Calculated properties

Within HSE06@PBE, double perovskite Cs2AgInF6 [No. 225] (+3% axial strain along [001] at fixed cross-section) is found to have a calculated E_g^dir of 4.020 eV. Within GGA-PBEsol, SnGe3O8 [No. 3] (+2% strain applied along the [001] axis) is found to have a maximum first-shell O–neighbour separation r_max of 2.092 angstrom and a mean strain normal to the load axis of -0.594 %. Within Tersoff (force field), Ge3Si [No. 156] (-1.5% biaxial strain parallel to (0001)) (remark: without LO-TO splitting) is found to have a highest Γ-point phonon frequency of 443 cm^-1. A 2D sheet of Ba3SnO4 (lattice parameters set to Sr3SnO4 values) was studied in SCAN (remark: doubtful), where its ionization potential (IP) equals 2.94 eV. vacancy-ordered double perovskite Cs2WCl6 [Fm-3m] was studied in LDA, where its electronic DOS in a window of about ±0.2 eV centered on the Fermi energy equals 1.275 states/eV per atom. Within PET-MAD-S 1.6 (machine-learned potential), ScGaN2 [P4/mmm] (on the lattice of ScInN2) (remark: without LO-TO splitting) is found to have a highest Γ-point phonon frequency of 468 cm^-1. When Cu7In3 (P-1) is measured, the volume is 14.67 Å³/atom (diffraction). Within GGA-PBE, Cu7In3 [No. 5] is found to have an average volume per atom of 15.0 Å3/atom. In the lab, CrB (Cmcm) shows a volume of 8.55 Å³/atom (diffraction). tetragonal CrB [No. 141] was studied in GGA-PBEsol, where its average volume per atom equals 8.1 Å3/atom. monoclinic ZrO2 [No. 14] was studied in GGA-PBEsol, where its total energy relative to the CaF₂-type structure equals -47.93 meV atom⁻¹. Within PBE+D3(BJ), Ga8Te2Se3S3 [No. 156] is found to have a calculated E_g^dir of 0.550 eV. YAgGe [P-62m] (-1% uniaxial strain along [11-20]) was studied in SCAN (remark: doubtful: the k-mesh, or the interpolation on it, may be too coarse), where its electronic DOS in a window of about ±0.2 eV centered on the Fermi energy equals 0.119 states/eV per atom. Within r²SCAN, BaCaTi2O6 [No. 123] is found to have an average volume per atom of 12.1 Å3/atom. Within r²SCAN, Zr4TiO10 [No. 166] (remark: doubtful: it includes the strain energy of another functional's geometry) is found to have a formation energy from the elements of -3.55 eV per atom. Within GGA-PBE, Y2ScInN4 [No. 67] is found to have a calculated band-gap energy of 0.82 eV. Pt2SnTe6 [P-3m1] was studied in PBE+D3(BJ), where its electronic DOS in a window of about ±0.2 eV centered on the Fermi energy equals 0.480 states/eV per atom. As measured, unstrained Cu2FeSnS4 (I-42m) has a volume of 19.91 Å³/atom (diffraction). Within GGA-PBE, Cu2FeSnS4 [I-42m] (+4.5% uniaxial strain along [110]) is found to have an average volume per atom of 20.5 Å3/atom. Sn4GeS3Te2 [No. 160] (-0.5% biaxial strain parallel to (0001)) was studied in GGA-PBE, where its E_strain equals 0.315 meV atom⁻¹ and its average in-plane stress (tensile positive) equals -0.353 GPa. Within rigid-ion Morse (force field), Li8GeO6 [No. 148] is found to have a Hill shear modulus of 41.32 GPa, a Young's modulus (Voigt–Reuss–Hill average) of 113.1 GPa, a second-order elastic constant C11 of 187.7 GPa, a second-order elastic constant C12 of 130.0 GPa, a second-order elastic constant C13 of 96.93 GPa and a second-order elastic constant C33 of 272.2 GPa. Within GGA-PBEsol, AuCuIn8 [No. 21] (-3% biaxial strain parallel to (001)) is found to have a calculated band-gap energy of 0.00 eV. Within CHGNet 0.3.0 (machine-learned potential), La2ScAlO6 [No. 123] (pressure: 4 GPa) is found to have an average volume per atom of 12.1 Å3/atom. Sn3SiS8 [No. 71] was studied in GGA-PBE (remark: doubtful: the result may have an error that comes from the set-up or the analysis), where its average distance from the S site to the atoms in its nearest-neighbour shell equals 2.479 angstrom. Within revPBE, AlGa5P6 [No. 8] (remark: doubtful: it includes the strain energy of another functional's geometry) is found to have a formation energy from the elements of -0.42 eV per atom. Within GGA-PBE, PbGe [No. 164] is found to have an electronic DOS in a window of about ±0.2 eV centered on the Fermi energy of 0.552 states/eV per atom and a mean magnitude of the group velocity on the Fermi surface of 7.280 10⁵ m/s. Within LDA, Ge4SSe3 [No. 6] (remark: doubtful: it includes the strain energy of another functional's geometry) is found to have a formation energy from the elements of -0.24 eV per atom. Experiment gives NaRhO2 (R-3m) a band gap of 1.8 eV (298 K, UV-vis diffuse reflectance). Within PBE0@PBE, NaRhO2 [No. 227] is found to have a calculated band-gap energy of 3.79 eV. Within CHGNet 0.3.0 (machine-learned potential), LaTiNO2 [I212121] is found to have an average volume per atom of 12.5 Å3/atom. GeSiO4 [Cmmm] (+2.4% uniaxial strain along [001], other dimensions held) was studied in GGA-PBEsol (remark: without LO-TO splitting), where its highest Γ-point phonon frequency equals 846 cm^-1. ScNi2VO6 [No. 11] was studied in PBE+U, where its a-axis lattice constant equals 5.166 angstrom, its lattice constant b equals 7.560 angstrom, its c lattice constant equals 5.317 angstrom and its cell angle beta (conventional cell) equals 91.20 °. Within TPSS, MgCd2Zn2Se5 [No. 12] (remark: doubtful) is found to have an electronic DOS in a window of about ±0.2 eV centered on the Fermi energy of 0.067 states/eV per atom. hexagonal RbMgF3 (-1.2% biaxial strain parallel to (0001)) was studied in GGA-PBEsol, where its E_strain equals 2.013 meV atom⁻¹ and its average in-plane stress (tensile positive) equals -1.572 GPa. Within GGA-PBEsol, WCu [No. 166] is found to have an average volume per atom of 13.9 Å3/atom. WMoO6 [No. 103] (-2.4% biaxial strain parallel to (001)) was studied in LDA, where its average volume per atom equals 12.2 Å3/atom.